- SiC (P3m1), P = 3 GPa: HSE06@PBE calculated Eg 2.66 eV [observed: SiC (phase not stated) at ambient pressure: band gap 2.99 eV (indirect)]
- trigonal Bi2Cs3Br9: PBE+D4 calculated Eg 2.46 eV [observed: optical gap 2.62 eV (powder, absorption edge)]
- NdFeO3 (Pm-3m), at 5 GPa: PBE (remark: not the ground state) calculated Eg 0.00 eV [observed: NdFeO3 (orthorhombic, Pnma) at ambient pressure: optical gap 2.06 eV]
- HgCdSSe (P3m1), +2% biaxial (0001) strain at constant perpendicular cell length: PBE0 calculated Eg 1.18 eV